Computed values

TaNb3Ru4 [Cmmm] / PET-MAD-S 1.6 (machine-learned potential) / softest optical mode frequency at q = 0 (negative if unstable) 81.60 1/cm
SrCu2Sb2 [P4/nmm], neutral Sb vacancy (5-fold site), 30-atom cell, from the pure elements / PET-OMat-S (machine-learned potential) / E_form 2.43 eV
TaSiC2 [P3m1], B substituting for Si, 25% B / RPBE / average DOS within approximately ±0.4 eV of the Fermi level 0.367 states/eV per atom
TaFe2 [P63/mmc], substitutional Sn on the Ta site (SnTa), 1 in 12 / PBE (remark: doubtful) / total magnetization of the cell 28.78 Bohr magnetons
α-PbO2-type GeO2 [Pbcn], (100) surface, 6.5 Å film / r2SCAN / ionization potential (IP) 8.82 eV
HfSnS4 [Imma], (110) slab, 10.2 Å film / HSE06@PBE / E_vac − E_CBM 4.86 eV
Ru [Fm-3m], (311) slab, 6.9 Å film / PBE / vacuum work function 4.49 eV [experiment: Ru (hexagonal close packed, P63/mmc): work function 4.71 eV]
NbW2CN2 [P-6m2], neutral vacant N site (VN), 24-atom cell, from the pure elements / PET-MAD-S 1.6 (machine-learned potential) / E_form 2.11 eV
FeCoNi [C2/m] / PET-OMat-S (machine-learned potential) / bulk elastic modulus 169 GPa [experiment: FeCoNi (alloy, Fm-3m): bulk modulus 177 GPa (from single-crystal sound velocities)]
CoNi2Si6 [Immm] / PBEsol / lattice parameter a 3.779 Å / b-axis length 5.349 Å / lattice parameter c 11.32 Å / calculated density 5.005 g/cc / average nearest-neighbor distance ⟨dNN⟩ 2.302 Å / shortest interatomic contact 2.294 Å
SiSe2 [Ibam] / LDA / volume 26.3 A^3/atom [experiment: volume 28.25 Å³/atom (diffraction)]
In4Al3GaSe4Te4, freestanding sheet / PBE (remark: doubtful) / E_vac − E_CBM 4.58 eV
M'-type YTaO4 / PBEsol / volume 12.1 A^3/atom [experiment: volume 12.22 Å³/atom (diffraction)]
TiOHCl [Pmm2], substitutional S on the Cl site (SCl), 12.5% S / PBE / average DOS within approximately ±0.4 eV of the Fermi level 0.390 states/eV per atom / spin polarization P close to the Fermi level 23.87 % / total magnetization of the cell 10.61 Bohr magnetons / largest on-site spin moment 1.129 Bohr magnetons
hexagonal ZnIn2S4 [P63mc], freestanding sheet, 1 layer / r2SCAN+D3(BJ)-ATM (remark: doubtful) / vacuum work function 6.64 eV
cubic BAs / PBE / lattice parameter a 4.809 Å [experiment: a = 4.78 Å (zincblende, 298 K)]
LaFeSi [P4/nmm] / PBE / average DOS within approximately ±0.4 eV of the Fermi level 0.824 states/eV per atom
TiS2 [P-3m1], freestanding sheet, 3 layers / LDA / vacuum work function 6.08 eV
Be3ZnO4 [Amm2] / LDA / directionally averaged hole effective mass (harmonic mean) 1.309 m₀
1T-HfS2 [P-3m1], Sc substituting for Hf, under +3% of biaxial strain in the (0001) plane, 1 in 9 / revPBE (remark: doubtful) / total magnetization of the cell 0.043 Bohr magnetons / largest on-site spin moment 0.003 Bohr magnetons
tetragonal SnP, (110) slab, 13.5 Å film / PBEsol / γ_surf 0.59 J/m²
Si2CGe [P1], substitutional As on the Ge site (AsGe) (site 3 of 3), 1 in 6 / PBEsol / lattice parameter a 3.390 Å / b-axis length 5.985 Å / lattice parameter c 9.508 Å / mean distance between the dopant and its 4 nearest neighbours 2.384 Å / lattice volume change on a per-atom basis -0.229 %
δ3-MoN, neutral vacant Mo site (VMo) (site 2 of 2), 32-atom cell / LDA / average DOS within approximately ±0.4 eV of the Fermi level 0.432 states/eV per atom
TiSi3C4 [P3m1], (11-20) slab, 4.7 Å film / PBE / average nearest-neighbor distance ⟨dNN⟩ 1.849 Å / slab thickness between the outermost nuclei 3.386 Å / shortest interatomic contact 1.784 Å